Simulation summary

formula, space group, system, theory, volume [Å³/atom], lab value
BN, Fmm2, P = 2 GPa, rev-vdW-DF2, 9, BN (F-43m) at ambient pressure: volume 5.91 Å³/atom (diffraction)
AlSb, -, -3% isotropic strain within the (110) plane, DFT-PBE, 29, unstrained AlSb (F-43m): volume 28.86 Å³/atom (diffraction)
NaCl, -, P = 6 GPa, DFT-r2SCAN, 19, NaCl (Fm-3m) at ambient pressure: volume 22.19 Å³/atom (diffraction)
NbTiCN, P3m1, -, DFT-r2SCAN, 11, -